| crystal | space group | system | theory | result | experiment |
|---|---|---|---|---|---|
| LuPb2TaO6 | R3 | - | MACE-MPA-0 (machine-learned potential) | elastic stiffness constant C44 38.06 GPa; Poisson's ratio νH in the Hill approximation 0.353; polycrystalline P-wave velocity 4.143 km/s; vt (polycrystal) 1.974 km/s; Debye temperature from elastic wave velocities 264.7 K | - |
| BaSrTiSnO6 | Pmmm | at 7.5 GPa | r²SCAN | computed lowest direct bandgap 3.460 eV | - |
| Au2Bi | P63/mmc | - | GGA-PBEsol | atomic volume 21.2 Å3/atom | Au2Bi (Fd-3m): volume = 20.87 Å³/atom (diffraction) |
| SnFCl | P4/nmm | - | AM05 | B0 54 GPa | - |